DFT results

Crystal, Space group, Case, Method, Remark, Result, lab value
AlFeNbMg, "F-43m, No. 216", using the MgNbRuAl cell parameters, HSE06 hybrid DFT, doubtful, hole eff. mass (directional harmonic avg.) 0.643 m0, -
Ag2InYBa2S2Se4, "C2/m, No. 12", -0.75% uniaxial deformation along [100], HSE06 hybrid DFT, -, longest S–X distance (X = first-shell neighbor) 3.132 Å; average lateral strain 0.172 %, -
InTe-II, -, -, DFT-LDA, -, calculated bandgap 0.0 eV, "InTe (I4/mcm): band gap = 0.22 eV (polycrystal, optical absorption)"
SrHOCl, "C2/m, No. 12", -, SevenNet-l3i5 (machine-learned potential), -, average volume per atom 20 Å³/atom, -
Co4TaTi3Si4, "Pmm2, No. 25", -, DFT (PBEsol), -, average volume per atom 13 Å³/atom, -
Pt2Nb3Ta3, "Pmm2, No. 25", -, HSE06 hybrid DFT, -, lowest zone-center optical phonon frequency (negative if imaginary) 50.36 cm⁻¹, -
InGaBi2, P3m1, -, DFT (PBEsol), -, calculated bandgap 0.0 eV, -
Sn2VSe6, "C2/m, No. 12", "under uniaxial strain of +3% in the [010] direction, other dimensions fixed", HSE06+D3(BJ), "doubtful: the k-mesh, or the interpolation on it, may be too coarse", total magnetic moment per atom 0.1 Bohr magnetons per atom, -
GeC, "P-6m2, No. 187", -, MS2, -, density of electronic states g(E) within roughly 0.2 eV on either side of the Fermi level 0.347 states/eV per atom; average Fermi velocity 10.32 10⁵ m/s, -
AlAuAg2Sc4, "R-3m, No. 166", -, HSE06 hybrid DFT, without LO-TO splitting, highest phonon wavenumber at q = 0 (without LO–TO splitting) 278 cm⁻¹, -
Fe3Sn2Ge, P6/mmm, spins parallel, r2SCAN meta-GGA, doubtful, average volume per atom 17 Å³/atom, -
α-PbO2-type SnO2, "Pbcn, No. 60", (100)-plane biaxial strain: -3%, DFT (PBEsol), -, electron effective mass m* 0.18 m0, unstrained SnO2 (P42/mnm): electron mass = 0.3 m_e (density-of-states)
C6H4S4, "P-1, No. 2", at 2 GPa, HSE06+D3(BJ), doubtful: the cell isn't fully relaxed, lowest zone-center optical phonon frequency (negative if imaginary) 33.72 cm⁻¹, -
Fe2Sr2OSe2F2, "I4/mmm, No. 139", "collinear AFM, moments changing sign from one (101) plane to the next", r2SCAN meta-GGA, -, maximum local spin moment 3.468 μ_B; energy relative to the ferromagnetically initialized state -4.31 meV per Fe atom, -
VPrOSe2, "C2/m, No. 12", -, DFT (PBEsol), -, average volume per atom 18 Å³/atom, -
BaAl2SnO6, R-3, -, r2SCAN meta-GGA, -, average volume per atom 14 Å³/atom, -
Zr4CaSr3O12, "P-42m, No. 111", -, DFT (PBEsol), -, electron effective mass m* 0.76 m0, -
MoWS3Se, -, "nanosheet, uniaxial strain εyy = +2%, y in-plane and ⊥ shortest lattice vector", HISS, doubtful, hole eff. mass (directional harmonic avg.) 0.386 m0, -
Sc3S, Cmcm, -3% uniaxial strain along [010], r²SCAN-L, -, density of electronic states g(E) within roughly 0.2 eV on either side of the Fermi level 1.011 states/eV per atom, -
Co2Ni3Cu2Al7, Amm2, -2% biaxial strain in the (010) plane, MACE-MPA-0 (machine-learned potential), -, strain energy per atom 10.77 meV per atom; half-trace of the in-plane stress tensor (compression negative) -7.466 GPa, -
C10H22MnN4O16P4, "P-1, No. 2", at 5 GPa, HSE06 hybrid DFT, -, total magnetic moment per atom 0.1 Bohr magnetons per atom, -
In4Al2La3, "C2/m, No. 12", -, r2SCAN meta-GGA, -, formation energy -0.6 eV/atom, -
CoSr2Ge, "R3m, No. 160", +2% uniaxial deformation along [0001], HSE06 hybrid DFT, -, average volume per atom 31 Å³/atom, -
TaSSe, -, "nanosheet, using the MoSSe cell parameters", optB88-vdW, doubtful, work function Φ 5.9 eV, -